crystal & space group & case & functional & result & expt. \\
\hline
(100)-oriented Zn$_{2}$Ag$_{2}$Sr surface & P4/nmm & 6.7 Å thick film & optB88-vdW & work function Φ 3.67 eV & - \\
β-silver gallium oxide & - & - & r2SCAN+D3(BJ) & calculated largest energy gap near the Fermi level 0.718 eV; calculated HOMO-LUMO gap 0.718 eV & band gap 2.2 eV (powder) \\